Simulation summary

Crystal, Symmetry, System, Theory, Result, experiment
Y2SSeH2, P-3m1, "(11-20) surface, 3.8 Å film", HSE06 hybrid DFT, theoretical electronic band gap 2.3 eV, -
Cd2ZnSe3, Imm2, "(010) surface, 12.6 Å film", HSE12, theoretical electronic band gap 2.4 eV, "bulk Cd2ZnSe3 (alloy, P63mc): band gap = 1.99 eV (295 K, photoluminescence)"
Pd2Al, Pnma, "(001) surface, 15.6 Å film", HSE06 hybrid DFT, average DOS within approximately ±0.2 eV of the Fermi level 0.302 states/eV per atom, -
Ga₁₁PdCa, "P1̄, triclinic", "neutral V_Ga (7-fold site), relative to the pure elements, supercell of 26 atoms", r2SCAN meta-GGA, defect formation enthalpy ΔH_f -0.3 eV, -